Calculated properties

r2SCANh gives Cd2Zn2Se2TeS (#156) (constrained to the Hg2Zn2Se2TeS lattice) a computed energy gap of 0.83 eV. GGA-PBEsol gives cubic perovskite lanthanum aluminate an a of 3.772 angstrom, a ρ_calc of 6.620 g/cc, a ⟨d_NN⟩ of 2.042 angstrom, a shortest O nearest-neighbour distance of 1.886 angstrom and a longest O–neighbour distance in the first coordination sphere of 1.886 angstrom. Measurements on it find a = 3.79 Å (E2_1 (perovskite type), listed as cubic, diffraction). Measurements on LaAlO3 (perovskite, R-3c) find a density of 6.532 g/cm³ (from unit-cell volume). r²SCAN predicts that a sheet of Bi5SbSeTe8 (biaxially strained in plane by -2%) has a ⟨d_NN⟩ of 3.045 angstrom, a thickness t measured between outermost atomic centres of 7.681 angstrom, a shortest Bi nearest-neighbour distance of 3.027 angstrom and a longest Bi–neighbour distance in the first coordination sphere of 3.248 angstrom. GGA-PBEsol gives violarite (FeNi2S4) (ε_biax = -1.5% in the (111) plane) an atomic volume of 13.9 A^3/atom. In experiments on unstrained FeNi2S4 (Fd-3m), the volume is 15.14 Å³/atom (diffraction). GGA-PBE gives In2AlAsSb2 (#6) an average distance from the Al site to its 4 nearest neighbors of 2.670 angstrom. SCAN gives SnSi7C8 (Pm) a CBM effective mass of 0.35 m₀. GGA-PBE predicts that ZnHfP2 (R3m) has a static dielectric constant ε_0 of 15.9. PBEsol0 predicts that GaAl2As3 (#156) (constrained to the GaAl2P3 lattice) has a computed energy gap of 2.57 eV.